DFT results

SnHfN2 (Ima2, #46) | HSE06@PBE | calculated direct band gap: 2.285 eV
wurtzite ZnO (P63mc), at 8 GPa | GGA-PBEsol | calculated direct band gap: 0.751 eV [expt.: ZnO (P63mc) at ambient pressure: band gap 3.4 eV]
ordered Ge1.5Si1.5N4 (Pm, #6), [001] axis strained uniaxially by +1% | PBEsol+D3(BJ) | calculated direct band gap: 3.135 eV
corundum-type Ga2O3, at 15 GPa | HSE06@PBE | calculated direct band gap: 5.328 eV [expt.: Ga2O3 (α (corundum), R-3c) at ambient pressure: smallest direct gap 5.3 eV]
ordered Zr0.75Ti0.25O2 (P-4m2, #115) | LAK | calculated direct band gap: 2.886 eV
ScAlO3 (Imma, #74), constrained to the LuAlO3 lattice | GGA-PBEsol | calculated direct band gap: 3.253 eV
β-NaS, biaxial ε∥ = +1.5%, (11-20) plane | HSE06@PBE | calculated direct band gap: 2.263 eV
ordered GaSe0.5S0.5 (P6_3mc, #186), biaxial ε∥ = -0.75%, (0001) plane | revPBE+D3 | calculated direct band gap: 1.176 eV
Ruddlesden-Popper Sr2TiO4 (I4/mmm, #139), at 8 GPa | revPBE | calculated direct band gap: 2.250 eV
ZrTiO4 (Pmn21), +1% biaxial strain in the (001) plane | GGA-PBEsol | calculated direct band gap: 3.352 eV [expt.: unstrained ZrTiO4 (alloy, Pbcn): band gap 3.65 eV (diffuse reflectance at room temperature)]
ordered PbZr0.5Ti0.5O3 (P4/mmm, #123) | HSE03 | calculated direct band gap: 2.660 eV
ordered Sn0.25Si0.25Ge0.5 (P-4m2, #115) | HSE | calculated direct band gap: 0.498 eV
cubic BaSnO3, [111] axis strained uniaxially by -1% | PBE0@PBE | calculated direct band gap: 3.745 eV [expt.: unstrained BaSnO3 (cubic perovskite, Pm-3m): smallest direct gap 3.1 eV (single crystal, optical transmission)]
LaYN2 (C2/m, #12), +1.5% [010]/[001] shear strain | GGA-PBE | calculated direct band gap: 0.199 eV
ordered Ga1.5Al0.5O3 (R3, #146) | HSE06@PBE | calculated direct band gap: 5.227 eV [expt.: Ga1.5Al0.5O3 (alloy, monoclinic beta, C2/m): band gap 5.15 eV (film, XPS energy loss onset)]
rhombohedral GeTe | HSE | calculated direct band gap: 1.047 eV